First-principles data

Zn7S4Se3 (space group R3m, no. 160), biaxially strained by +0.75% in the (0001) plane; PET-OMat-S (machine-learned potential); volume: 21.9 Å³ per atom
rock-salt SnAs (space group Fm-3m); r2SCAN+rVV10; volume: 23.5 Å³ per atom
TaRuN2 (space group P-6m2); GGA-PBE; volume: 10.7 Å³ per atom
VHfCN (space group P4/mmm); GGA-PBE; volume: 10.8 Å³ per atom
InAlSb2 (space group P3m1, no. 156), +1% [11-20] uniaxial strain; r²SCAN; volume: 32.4 Å³ per atom
ScCrInC (space group P-6m2, no. 187); PET-OMat-S (machine-learned potential); volume: 15.3 Å³ per atom
Hf2Ti2C3N (space group R-3m); PET-OMAD-S (machine-learned potential); volume: 10.9 Å³ per atom
LaHfNO2 (space group Pmma, no. 51); MACE-MPA-0+D3(BJ) (machine-learned potential); volume: 13.9 Å³ per atom
eta-AuSn4 (space group Ccce, no. 68), biaxially strained by -2.25% in the (001) plane; GGA-PBE; volume: 26.2 Å³ per atom; vs expt.: unstrained AuSn4 (Aea2): volume = 24.84 Å³/atom (diffraction)
InAlAsBi (space group R3m, no. 160); r2SCAN+D3(BJ); volume: 29.7 Å³ per atom
Nb2Se8I (space group I422); GGA-PBE; volume: 28.3 Å³ per atom
Fe3Co3Ni4 (space group P4mm, no. 99), -2% [001] uniaxial strain; GGA-PBE; volume: 11.1 Å³ per atom
indium(I) chloride (space group Pm-3m, no. 221); r²SCAN; volume: 27.6 Å³ per atom; vs expt.: InCl (P213): volume = 29.56 Å³/atom (diffraction)
Na5AuO2S (space group P4/mmm, no. 123), biaxially strained by -0.8% in the (001) plane; PET-OMAD-S (machine-learned potential); volume: 19.2 Å³ per atom
NaSb (space group P4/mmm), -1% biaxial strain in the (001) plane; PET-OMat-S (machine-learned potential); volume: 26.0 Å³ per atom; vs expt.: unstrained NaSb (P21/c): volume = 29.80 Å³/atom (diffraction)
RuCoNiAl6 (space group Imm2, no. 44); GGA-PBEsol; volume: 15.4 Å³ per atom